Sn3Ge5Se7Te (Pm) (+1.8% shear strain between [100] and [010]) was studied in MS2 (remark: doubtful: the k-points may have missed a band edge, or a crossing of bands), where its calculated band gap equals 0.6 eV.
tetragonal lanthanum gallate (I4/mcm) was studied in DFT (PBEsol), where its calculated smallest direct gap equals 3.652 eV. In experiments on LaGaO3 (orthorhombic perovskite, Pnma), the band gap is 4.4 eV.
Within DFT (PBEsol), GaAl2N3 (P3m1) (+0.75% biaxial strain in the (10-10) plane) is found to have an electron effective mass of 0.24 m_e.
A sheet of TaSnSe4 (+2.4% biaxial strain in its plane) was studied in revPBE, where its work function equals 5.1 eV.
Within DFT (PBE), monoclinic Sn2GeSi3N8 (Pm) (-1% equibiaxial strain in (010)) (remark: doubtful) is found to have a hole mass (harmonic mean over directions) of 2.327 m_e.
Within DFT (PBE), orthorhombic ordered Zr0.5Ti0.5Ge (Amm2) (+1.5% uniaxial deformation along [100]) is found to have a density of states within about 0.2 eV of the Fermi level of 0.489 states/eV per atom, an energy relative to the unstrained cell of 1.235 meV/atom and a uniaxial stress, positive in tension of 1.508 GPa.
luzonite Al0.25Ga0.75As was studied in RPBE, where its shear modulus (Hill average) equals 39.26 GPa, its Young's modulus (Hill average) equals 96.00 GPa, its elastic constant C11 equals 95.13 GPa, its elastic constant C12 equals 38.94 GPa and its elastic constant C44 equals 49.13 GPa.
Within DFT (PBEsol), cubic ordered Al0.25Ga0.75P (P-43m) (-2.4% equibiaxial strain in (001)) is found to have a hole mass (harmonic mean over directions) of 0.250 m_e, an energy relative to the unstrained cell of 10.76 meV/atom and a mean in-plane stress, positive in tension of -3.562 GPa.
monoclinic Ga4SbP3As2 (Cm) (-1% equibiaxial strain in (001)) was studied in DFT (PBEsol), where its calculated smallest direct gap equals 0.582 eV.
MoSSe (P-6m2) was studied in PBE+D3(BJ) (remark: doubtful), where its static dielectric constant equals 14.
Within SevenNet-0 (machine-learned potential), rhombohedral NaIF2 (R-3m) (remark: without LO-TO splitting) is found to have a highest zone-center phonon of 401 cm-1.
Within DFT (PBE), AuLi (P63/mmc) is found to have a density of states within about 0.2 eV of the Fermi level of 0.254 states/eV per atom and a mean Fermi velocity of 8.257 10⁵ m/s.
monoclinic ordered Sn0.25Si0.75O2 (C2) (-1.5% uniaxial deformation along [010]) was studied in DFT (PBEsol), where its electron effective mass equals 0.74 m_e.
Within PET-OMat-S (machine-learned potential), 2H-SiC (P63mc) is found to have a shear modulus (Hill average) of 186.4 GPa, a Young's modulus (Hill average) of 431.0 GPa, an elastic constant C11 of 490.0 GPa, an elastic constant C12 of 99.67 GPa, an elastic constant C13 of 39.48 GPa and an elastic constant C33 of 542.1 GPa. Experimentally, SiC (phase not stated) has a shear modulus of 186 GPa. Experimentally, SiC (α (6H), P63mc) has a Young's modulus of 450 GPa.
B2 TiCu (Pm-3m) (started as CsCl type) was studied in EAM (force field), where its volume equals 15 Å³/atom. Measurements on TiCu (P4/mmm) find a volume of 14.08 Å³/atom (diffraction).
Within DFT (PBEsol), Pb2ZrTiO6 (P4mm) (-3% biaxial strain in the (100) plane, other dimensions held) (remark: without LO-TO splitting) is found to have a highest zone-center phonon of 827 cm-1.
tetragonal barium stannate (I4/m) (fixed BaTiO3 cell) was studied in DFT (PBE), where its electron effective mass equals 0.35 m_e. Experiment gives BaSnO3 (phase not stated) an electron mass of 0.19 m_e (film, La-doped, extrapolated to conduction band minimum, IR spectroscopy and ellipsometry).
A freestanding sheet of indium(III) chloride (fixed InBr3 cell) was studied in HSE06@PBE, where its electron affinity equals 4.4 eV.
Within DFT (PBE), a freestanding sheet of HfSnS2Se2 (uniaxially strained by +1.5% along a shortest lattice vector) is found to have a transverse strain in the plane of -0.430 %.
tetragonal BaMnSb2 (I4/mmm) was studied in DFT (PBE), where its largest spin moment on one atom equals 3.631 μB. Experiment gives it an ordered moment of 3.95 μB (for Mn, at 4 K, by neutron diffraction, on a single crystal).
cubic VMn2Hf (Fm-3m) was studied in DFT (PBEsol), where its elastic Debye temperature equals 376.4 K.
cubic RuCuAl (F-43m) was studied in PET-OMat-S (machine-learned potential), where its formation energy equals 0.3 eV/atom.
Sn2Si5C2Ge5 (R3m) (+2% uniaxial strain along [0001]) was studied in optB88-vdW, where its density of states within about 0.4 eV of the Fermi level equals 0.112 states/eV per atom.
rhombohedral perovskite potassium niobate was studied in GW (G0W0 from PBE), where its calculated smallest direct gap equals 4.810 eV.